Experimentally, CoO4S (Pnma) at ambient pressure has a volume of 11.45 Å³/atom (diffraction). Within DFT (PBE), α-CoO4S (at 3 GPa) is found to have a volume of 11 Å³ per atom.
When VN (Fm-3m) is measured, the volume is 8.77 Å³/atom (diffraction). VN (I4/mmm) was studied in DFT (PBE), where its volume equals 9 Å³ per atom.
When unstrained Al2MgO4 (Fd-3m) is measured, the volume is 9.87 Å³/atom (diffraction). Within DFT (PBE), Al2MgO4 (Imma, #74) (+2.4% equibiaxial strain in (010)) is found to have a volume of 10 Å³ per atom.
Within DFT (PBEsol), SiGe (I-4m2) is found to have a volume of 17 Å³ per atom.
Within DFT (PBEsol), O6Pb2TiZr (P4mm, #99) (-2% equibiaxial strain in (100)) is found to have a volume of 13 Å³ per atom.
Cl6CsLi4Rb (C2/m, #12) was studied in DFT (PBEsol), where its volume equals 23 Å³ per atom.
BaSrHfZrO6 (F-43m) (+1% biaxial strain in the (001) plane) was studied in DFT (PBE), where its volume equals 15 Å³ per atom.
Measurements on SiC (R3m) find a volume of 10.33 Å³/atom (diffraction). Within GFN1-xTB (tight binding), SiC (P3m1) is found to have a volume of 12 Å³ per atom.